Computed values

CrTiCN [R3m], -1% biaxial strain parallel to (0001) / optB88-vdW / density of states within about 0.2 eV of the Fermi energy: 0.721 states/eV per atom / mean carrier speed at the Fermi energy: 2.336 10⁵ m/s / spin polarization near EF: 42.76 %
Fe4Mn [I4/mmm] / PBEsol / calculated energy gap: 0.00 eV
CdHgZnSe3 [Imm2], [100] axis strained uniaxially by -2.25% / PBEsol / lattice parameter along the a axis: 4.094 angstrom / cell length b: 4.193 angstrom / unit-cell parameter c: 18.26 angstrom / ρ_calc: 6.518 g/cm^3 / average nearest-neighbour interatomic distance: 2.540 angstrom / smallest first-neighbour distance of cadmium: 2.612 angstrom
Ba2CaTeO6 [I4/m] / PW91 / V/N: 15.2 Å³ per atom
SnSi4Ge5 [Cm] / r²SCAN / calculated min. direct gap: 0.800 eV
ZrNbN2 [P4/mmm], +1.5% uniaxial strain along [100] / PBE / density of states within about 0.2 eV of the Fermi energy: 0.467 states/eV per atom / E_strain: 2.438 meV atom⁻¹ / uniaxial normal stress (compression negative): 4.583 GPa
CsCl-type AlNi, +4.5% biaxial strain parallel to (111) / PET-MAD-S 1.6 (machine-learned potential) / V/N: 12.7 Å³ per atom [measured: unstrained AlNi (Pm-3m): volume = 11.96 Å³/atom (diffraction)]
Li3Te4TaO12 [P1], -2.25% biaxial strain in the (001) plane, other dimensions held / PBE (remark: doubtful) / E_strain: 3.644 meV atom⁻¹
CdAs2 [I4_122] / PBEsol+D3(BJ) / V/N: 23.3 Å³ per atom
Mg2SnSiN4 [I-4], [001] axis strained uniaxially by -1.6% / PET-OMAD-S+D3(BJ) (machine-learned potential) / V/N: 12.0 Å³ per atom
HfZrTi2O8 [C222], +0.75% biaxial strain parallel to (001) / PBEsol / calculated energy gap: 2.26 eV
monoclinic WO3 [P2_1/c], [001] axis strained uniaxially by -0.8% / PBE (remark: doubtful: the cells may differ in a second way, such as a distortion that only some of them made, so their differences needn't come from the stated change) / mean ε_trans: 0.054 %
tetragonal HfO2, shear strain of +1.5% between the [100] and [001] directions / PBE (remark: without LO-TO splitting) / highest optical phonon frequency at Γ: 659 cm^-1 [measured: unstrained HfO2 (P21/c): highest zone-centre phonon = 773 cm⁻¹ (Raman scattering)]
In2Ga3ScN6 [P3m1], using the In2Ga3AlN6 cell parameters / PBEsol / effective mass of electrons: 0.17 m0
Ta2SiC [P4/mmm] / PBE / lattice parameter along the a axis: 3.417 angstrom / unit-cell parameter c: 4.848 angstrom / ρ_calc: 11.79 g/cm^3 / average nearest-neighbour interatomic distance: 2.416 angstrom
LuPdGa2 [Cmmm], using the LaPdGa2 cell parameters / PBE / density of states within about 0.2 eV of the Fermi energy: 0.504 states/eV per atom
ordered Hf0.5Zr0.5O2 [Pc], -4.5% biaxial strain parallel to (001) / HSE06@PBE / calculated energy gap: 5.84 eV
Hf3Nb3C4 [P3m1], external pressure of 4 GPa / LDA / density of states within about 0.2 eV of the Fermi energy: 0.599 states/eV per atom
Pd2LiBi [P4/mmm], P4/mmm ordering, 33% unlike pairs / PBE / density of states within about 0.4 eV of the Fermi energy: 0.441 states/eV per atom
GeS, sheet / PBEsol / orientationally averaged effective hole mass (harmonic average): 0.197 m0
bcc Ta / PBE / density of states within about 0.2 eV of the Fermi energy: 1.353 states/eV per atom / mean carrier speed at the Fermi energy: 5.865 10⁵ m/s / shear modulus (VRH average): 66.75 GPa / modulus of elasticity (Hill average): 179.8 GPa / elastic constant C11: 264.6 GPa / elastic constant C12: 161.0 GPa [measured: shear modulus = 69.2 GPa (bcc, polycrystal, 298 K), Young's modulus = 185 GPa (bcc), C11 = 260.9 GPa (single crystal, 300 K, adiabatic), C12 = 161 GPa (bcc)]
Fe2CuNi [P3m1] / EAM (force field) / bulk modulus K: 130 GPa
GeV4O7 [P6_3] / r²SCAN / largest local spin magnetic moment μ_spin: 2.410 μB
Y3Sc3InN7 [R3m], [0001] axis strained uniaxially by -1.5% / PBE / E_strain: 2.975 meV atom⁻¹ / uniaxial normal stress (compression negative): -4.693 GPa